(2 0 -1) B-type yttrium sesquioxide surface
functional: r2SCAN
VBM depth below vacuum: 6.43 eV

(2 1 1) tetragonal dimolybdenum boride surface (space group No. 140)
functional: r2SCAN
work function: 4.69 eV

Fe₂Co₂Al (space group No. 139)
functional: r2SCAN
remark: 58% if the elements aren't told apart
area fraction of the dominant facet family in the Wulff shape: 29 %

Ag₄Ga₃Rh(SO₄)₈ (space group No. 12)
functional: r2SCANh
total magnetic moment per atom: 0.00 μ_B/atom

YO(OH) (space group P21/m), (001) surface
functional: band alignment in G0W0 (on r2SCAN's bands)
G0W0 ionization potential: 6.21 eV
electron affinity χ at the G_0W_0 level: -0.32 eV

(10-10) Y₃Sc₂Sb₃ surface (space group No. 193)
functional: r2SCAN+rVV10
surface energy γ: 1.09 J m-2

MoGe (space group P213)
functional: r2SCAN+rVV10
ρ: 9.19 g/cm3
signed distance to the hull of all other phases (positive above): 72 meV per atom
cohesive energy E_c: 5.13 eV atom⁻¹
DOS at E_F: 0.67 per eV per atom

In4Se3S2 (space group C2/m), (20-3) surface
functional: r2SCAN+rVV10
work function: 4.78 eV

Ag3CuS2 (space group I41/a)
functional: r2SCANh
volume: 19.3 Å^3/atom
expt.: Ag3CuS2 (I41/amd): volume = 18.41 Å³/atom (diffraction)

Lu₆In₅SbO₁₈ (space group No. 8)
functional: r2SCANh
volume: 13.6 Å^3/atom

Sc₂Co₃Be (space group No. 166)
functional: r2SCAN
total magnetic moment per atom: 0.59 μ_B/atom

Ag₁₆CuBe₇Ge₈S₃₂ (space group No. 82)
functional: r2SCAN
modulus of elasticity in shear: 20 GPa
Young's modulus of elasticity: 55 GPa

vanadium(IV) oxide(M1)
functional: r2SCAN+U+rVV10
ρ: 4.68 g/cm3
signed distance to the hull of all other phases (positive above): 9 meV per atom
expt.: density = 4.65 g/cm³

NaTbSi₂O₆ (space group No. 2)
functional: r2SCAN+rVV10
remark: 4f moments left out
total magnetic moment per atom: 0.00 μ_B/atom

Sb3S2 (space group C2/m)
functional: r2SCAN+D4
E_exf: 25.3 meV/Å^2

(0 0 1) Zr₅Mo surface (space group No. 12)
functional: r2SCAN
work function: 3.43 eV

CaZrNi₂Si₂ (space group No. 164)
functional: r2SCAN
modulus of elasticity in shear: 61 GPa
Young's modulus of elasticity: 150 GPa

Nb32ON40 (space group Cm), no spin
functional: r2SCAN
ρ: 7.24 g/cm3
cohesive energy E_c: 6.70 eV atom⁻¹
DOS at E_F: 0.19 per eV per atom

Ag₂GaAlO₄ (space group No. 164)
functional: r2SCAN
ρ: 6.80 g/cm3
signed distance to the hull of all other phases (positive above): 8 meV per atom
cohesive energy E_c: 4.74 eV atom⁻¹

Ni₈InB₁₅O₃₂ (space group No. 1)
functional: r2SCAN+U
total magnetic moment per atom: 0.00 μ_B/atom

PrPd3Zn2 (space group P6/mmm), (11-21) surface
functional: r2SCAN
surface energy γ: 1.30 J m-2

Ta₂Pd₃Se₈ (space group No. 55), neutral Se-site vacancy, Se-rich regime
functional: r2SCAN
defect formation energy: 2.15 eV

Sc₃VO₆ (space group No. 206)
functional: r2SCAN
volume: 11.5 Å^3/atom

Co₂FeSi (space group No. 225)
functional: r2SCAN
site magnetic moment (max.): 3.10 μB
saturation magnetic polarisation J_s: 1.59 T
Fermi-level spin polarization magnitude: 70 %
expt.: ordered moment = 2.6 μB (L2_1 full Heusler, for Fe, 300 K, XMCD at L2), saturation magnetisation = 1.508 T (L21)